[PBE] B2 caesium chloride, +1.5% (111) biaxial strain: cell volume per atom = 37.6 Å³ per atom [experiment: unstrained CsCl (Pm-3m): volume = 35.04 Å³/atom (diffraction)]
[LDA] trigonal SnPtS4 (P-3m1), (0001)-plane biaxial strain: +2%, cell clamped out of plane (remark: doubtful): harmonic average of the effective mass of holes over crystal directions = 1.357 m₀